Simulation summary

Compound  Symmetry  System  experiment  Functional  Remark  Result
orthorhombic ReNi2Zn  Pmmm  lattice fixed to that of MnNi2Zn  -  DFT (LDA)  -  density of states within about 0.2 eV of the Fermi level 0.965 states/eV per atom; mean Fermi velocity 2.807 10⁵ m/s
trigonal GaBiO4  P3_121  -3% isotropic strain within the (0001) plane  -  DFT-PBE  -  calculated smallest direct gap 0.946 eV
Cu2InGaO4  P-3m1  +1.6% biaxial strain in the (10-10) plane  -  DFT-PBE  -  energy relative to the unstrained cell 5.405 meV/atom; mean in-plane stress, positive in tension 4.168 GPa
cubic perovskite lead titanate  -  starting from the Pm-3m structure  PbTiO3 (distorted CaTiO3 type, P4mm): formation enthalpy = -286.5 kcal/mol (298 K)  DFT-PBEsol  -  formation energy -2.40 eV per atom
rhombohedral CsBiF6 (cesium hexafluorobismuthate)  R-3  under biaxial strain of +1% in the (0001) plane, other dimensions fixed  -  DFT-PBE  -  mean distance to the nearest neighbour 2.189 Å; shortest distance from F to its first shell of neighbours 2.041 Å; longest distance from F to its first shell of neighbours 2.041 Å
orthorhombic Pb2TiSnO6  Pmm2  +0.75% isotropic strain within the (100) plane  -  revPBE  doubtful  hole mass (harmonic mean over directions) 0.658 m_e
NdGeSi  Imma  -  -  PET-OMat-S (machine-learned potential)  doubtful: it relaxed to a cell whose proportions differ from the given one's by over 8%  volume 22.1 Å³ per atom
orthorhombic BaSrCdO3  Imm2  -  -  DFT-PBEsol  -  density 6.107 g/cm³; mean distance to the nearest neighbour 2.299 Å; lattice constant a 3.578 Å; lattice constant b 4.309 Å; lattice constant c 13.60 Å; mean distance from the Cd site to its 4 nearest neighbours 2.195 Å
NbSb2O6  Pbca  on the lattice of NbBi2O6  -  DFT-PBEsol  -  mean distance to the nearest neighbour 2.018 Å; mean distance from the Sb site to its 7 nearest neighbours 2.373 Å
Na2CoCrO4  P-3m1  -  -  DFT-PBEsol  -  mean electron effective mass 1.65 electron masses
wurtzite aluminum arsenide  -  -  AlAs (zinc blende, F-43m): highest zone-centre phonon = 363 cm⁻¹ (Raman)  DFT-PBEsol  without LO-TO splitting  highest zone-center phonon frequency 357 cm⁻¹
NaGaF4  I-4m2  -  -  DFT-PBE  -  hole mass (harmonic mean over directions) 2.945 m_e
PtSn4-type IrSn4  -  -0.75% isotropic strain within the (001) plane  unstrained IrSn4 (I41/acd): volume = 22.66 Å³/atom (diffraction)  DFT-r2SCAN  -  volume 23.0 Å³ per atom
FeB-type hafnium monosilicide  Pnma  +0.5% isotropic strain within the (001) plane  -  DFT-PBEsol  -  density of states within about 0.2 eV of the Fermi level 0.221 states/eV per atom; energy relative to the unstrained cell 0.771 meV/atom; mean in-plane stress, positive in tension 1.645 GPa
rhombohedral Li2CoMn3O8  R3m  -0.5% isotropic strain within the (0001) plane  -  SevenNet-0 (machine-learned potential)  -  volume 10.2 Å³ per atom
orthorhombic GaAl2N3  Immm  -  -  DFT-PBEsol  -  lattice constant a 2.905 Å; lattice constant b 4.107 Å; lattice constant c 8.719 Å; density 5.290 g/cm³; mean distance to the nearest neighbour 2.030 Å; shortest distance from N to its first shell of neighbours 2.019 Å